ScHfOsIr (F-43m) | r²SCAN | resistivity at 300 K 11.0 μΩ cm
gallium(II) sulfide (C2/m, #12) | r²SCAN+rVV10 | lowest optical vibration at Γ 89 cm⁻¹ | highest vibration at Γ, with the longitudinal shift 370 cm⁻¹
O5TeTlV (Pna21, #33) | DD-r²SCANH with spin-orbit coupling | computed band gap 4.04 eV
AsRuV (F-43m, #216) | HSE06 | computed band gap 1.16 eV
B5CRb (Pm, #6), gap: G0W0, wavelength: 1550, thickness: 500 | r²SCAN with independent particles and G0W0's gap, at long wavelengths | long-wave refractive index by independent particles 2.40 | long-wave birefringence by independent particles 0.021
NaSSn (P-3m1, #164) | r²SCAN+rVV10 | volume 28.9 Å³ per atom
lutetium oxyiodide (C2/m, #12) | r²SCAN+D4 | volume 24.9 Å³ per atom [measured: LuOI (P4/nmm): volume 22.80 Å³/atom (293 K, diffraction)]
AlBr2ClO6 (P1, #1) | G0W0@r²SCAN | least direct gap by G0W0 from r2SCAN 5.66 eV | excess of the least direct gap over the band gap by G0W0 from r2SCAN 0.03 eV
Ba8Ti3SiS16 (Pm) | HSE06 | computed band gap 3.42 eV
BaGa2Ru2 (Fddd, #70) | PBEsol | volume 20.6 Å³ per atom
Br9Cs3Sn2 (P-3m1, #164) | r²SCAN+rVV10 | volume 36.1 Å³ per atom
potassium stannate (Cmc21, #36) | a switching path (energies and Berry phases in r²SCAN) | ideal switching field 5.7 MV/cm